DFT results

| Formula | Symmetry | experimental value | Functional | Result |
|---|---|---|---|---|
| rhombohedral Sc6WO12 | #148 | - | HSE06 | computed minimum direct energy gap 4.93 eV; bandgap calculated with spin–orbit coupling (SOC) 4.72 eV; crystallographic density D_x 5.00 g/cm³; energy relative to the most stable decomposition products 5 meV/atom |
| Na2HgSiTe4 | I-4 | - | HSE06 | computed minimum direct energy gap 2.16 eV |
| Bi2TeS2 | R-3m | - | HSE06 | computed minimum direct energy gap 1.81 eV |
| monoclinic ordered In0.75Al0.25N | #8 | - | HSE06 | computed minimum direct energy gap 1.44 eV |
| triclinic CdSnGeAsP | #1 | - | HSE06 | computed minimum direct energy gap 0.88 eV; crystallographic density D_x 5.65 g/cm³; energy relative to the most stable decomposition products 102 meV/atom |
| Ba2Zn7F18 | P-1 | - | r2SCAN | computed minimum direct energy gap 5.01 eV |
| hexagonal antiperovskite Ba3SbN | - | - | HSE06 | computed minimum direct energy gap 1.43 eV |
| monoclinic Sr2P2S6 | #14 | - | r²SCANh | computed minimum direct energy gap 4.25 eV; crystallographic density D_x 2.95 g/cm³; energy relative to the most stable decomposition products -63 meV/atom |
| tetragonal Ag2AlBSe4 | #82 | - | HSE06 | computed minimum direct energy gap 2.41 eV; crystallographic density D_x 5.39 g/cm³; energy relative to the most stable decomposition products 32 meV/atom |
| tetragonal HgBeS2 | #122 | - | HSE06 | computed minimum direct energy gap 2.53 eV; bandgap calculated with spin–orbit coupling (SOC) 2.52 eV; crystallographic density D_x 5.94 g/cm³; energy relative to the most stable decomposition products 39 meV/atom |
| zircon-type ScPO4 | - | - | HSE06 | computed minimum direct energy gap 7.05 eV |
| monoclinic Sr3Al2O6 | #15 | Sr3Al2O6 (Pa-3): band gap = 6.3 eV | HSE06 | computed minimum direct energy gap 5.07 eV; bandgap calculated with spin–orbit coupling (SOC) 5.07 eV; crystallographic density D_x 4.28 g/cm³; energy relative to the most stable decomposition products 53 meV/atom |
| Th2AsON | P3m1 | - | r2SCAN | computed minimum direct energy gap 1.36 eV |
| orthorhombic SrIn2O4 | #62 | band gap = 3.6 eV (tunnel structure) | r²SCANh | computed minimum direct energy gap 3.50 eV; bandgap calculated with spin–orbit coupling (SOC) 3.44 eV; crystallographic density D_x 6.87 g/cm³; energy relative to the most stable decomposition products -64 meV/atom |
| Ruddlesden–Popper Ba3Sn2O7 | - | - | HSE06 | computed minimum direct energy gap 3.87 eV |
| monoclinic TlCuPSe3 | #14 | - | HSE06 | computed minimum direct energy gap 2.34 eV |
| rocksalt AlN | - | AlN (F-43m): smallest direct gap = 5.93 eV (film, spectroscopic ellipsometry) | HSE06 | computed minimum direct energy gap 7.26 eV |
| orthorhombic AgAlTe2 | #72 | AgAlTe2 (chalcopyrite, I-42d): band gap = 2.2 eV | r²SCAN+rVV10 | computed minimum direct energy gap 0.92 eV |
| alumotantite (AlTaO4) | - | density = 7.47 g/cm³ (alumotantite) | HSE06 | computed minimum direct energy gap 5.07 eV; bandgap calculated with spin–orbit coupling (SOC) 5.01 eV; crystallographic density D_x 7.55 g/cm³; energy relative to the most stable decomposition products 13 meV/atom |
| monoclinic Ta12MoO33 | #5 | - | HSE06 | computed minimum direct energy gap 4.11 eV; bandgap calculated with spin–orbit coupling (SOC) 3.70 eV |
| monoclinic GeSiS3 | #12 | - | HSE06 | computed minimum direct energy gap 2.42 eV |
| Sr3Al2As4 | C2/c | density = 4.259 g/cm³ (monoclinic, 200 K, from X-ray cell) | r²SCANh | computed minimum direct energy gap 1.97 eV; bandgap calculated with spin–orbit coupling (SOC) 1.94 eV; crystallographic density D_x 4.23 g/cm³; energy relative to the most stable decomposition products -39 meV/atom |
| Mg2CdO3 | I4/mmm | - | HSE06 | computed minimum direct energy gap 4.21 eV |
| monoclinic InGa2AlO6 | #15 | - | PBEsol | computed minimum direct energy gap 2.04 eV |